Simulation summary

Q: What does r2SCAN+U+rVV10 give for Cs2MnF6 [Fm-3m]?
A: The mean atomic volume is 19 Å³ per atom.

Q: What does r2SCAN+rVV10 give for bismuth tungstate (Bi2WO6) [Aea2]?
A: The magnetic moment is 0.0 μ_B/atom.

Q: What does HSEsol give for K2MgHgAs2 [Ibam]?
A: The calculated bandgap energy is 0.9 eV.

Task: estimate the r2SCAN+U result for NiTcF6 [P-31c].
Answer: maximum local moment m_max 1.75 Bohr magnetons, μ0M 0.12 T and energy by which FM order is favored over the best competing order -21 meV per magnetic atom

Q: What does r2SCAN+U give for Rb2TlFeF6 [Fm-3m]?
A: The maximum local moment m_max is 4.07 Bohr magnetons, the μ0M is 0.00 T and the energy by which FM order is favored over the best competing order is -5 meV per magnetic atom.

Task: estimate the r²SCAN result for Ba2Nb3O9 [P4/mmm].
Answer: mean atomic volume 14 Å³ per atom

Q: What does r²SCAN give for V2SiO4 [Fd-3m]?
A: The ΔEf is -2.6 eV/atom.

Task: estimate the HSE06 result for AlN [Fm-3m].
Answer: calculated bandgap energy 6.1 eV
Experiment gives AlN (2H, P63mc) a band gap of 6.2 eV (direct).

Q: What does r²SCAN give for Si2BON3 [P-62c]?
A: The mean atomic volume is 12 Å³ per atom.

Q: What does r2SCAN+rVV10 give for Ba3In2O4S2 [Amm2]?
A: The density is 5.19 g/cm³ and the atomisation energy per atom is 4.87 eV/atom.

Task: estimate the PBE result for barium pernitride (BaN2) [Pa-3].
Answer: mean atomic volume 21 Å³ per atom
Measurements on BaN2 (C2/c) find a volume of 18.37 Å³/atom (295 K, diffraction).

Q: What does r²SCAN give for Cu7O8 [Fmmm]?
A: The mean atomic volume is 11 Å³ per atom.

Task: estimate the Slack's formula on r2SCAN's elastic constants result for Li5CaYbBi3 [I4mm].
Answer: lattice thermal conductivity at 300 K from the Slack model 4.6 W/mK

Task: estimate the r²SCAN result for Cr2SiB2 [Cmmm].
Answer: calculated bandgap energy 0.0 eV

Task: estimate the PBE result for CsCuO2 [Cmcm].
Answer: magnetic moment 0.0 μ_B/atom

Task: estimate the PBE result for V5CP3 [P63/mcm].
Answer: magnetic moment 0.0 μ_B/atom

Q: What does r²SCAN give for Ba2OI2 [Ibam]?
A: The density is 4.95 g/cm³, the decomposition energy ΔEd (compound minus competing phases) is -40 meV atom⁻¹ and the atomisation energy per atom is 4.37 eV/atom.

Task: estimate the PBE result for Ba2CuBS4 [Fddd].
Answer: ΔEf -1.2 eV/atom

Q: What does r²SCAN give for BaInO2Cl [P-6m2]?
A: The magnetic moment is 0.0 μ_B/atom.

Task: estimate the HSE06 result for lutetium tellurate (Lu2TeO6) [Pnnm].
Answer: calculated Eg^dir 5.24 eV, density 7.33 g/cm³ and decomposition energy ΔEd (compound minus competing phases) 41 meV atom⁻¹

Q: What does r²SCAN give for MnNi6In [P-6m2]?
A: The maximum local moment m_max is 3.74 Bohr magnetons, the μ0M is 0.83 T, the modulus of the electron spin polarization P(EF) is 50 % and the energy by which FM order is favored over the best competing order is 28 meV per magnetic atom.

Q: What does r2SCAN+rVV10 give for KAgO2 [Pmmm]?
A: The magnetic moment is 0.0 μ_B/atom.

Task: estimate the r²SCAN result for Pd5CdAs [P4/mmm].
Answer: density 10.57 g/cm³, decomposition energy ΔEd (compound minus competing phases) -47 meV atom⁻¹, atomisation energy per atom 3.91 eV/atom and electronic density of states at the Fermi level N(EF) 0.29 per eV per atom

Q: What does r2SCAN+rVV10 give for YScCl3 [C2/m]?
A: The density is 3.39 g/cm³, the decomposition energy ΔEd (compound minus competing phases) is 27 meV atom⁻¹ and the atomisation energy per atom is 4.63 eV/atom.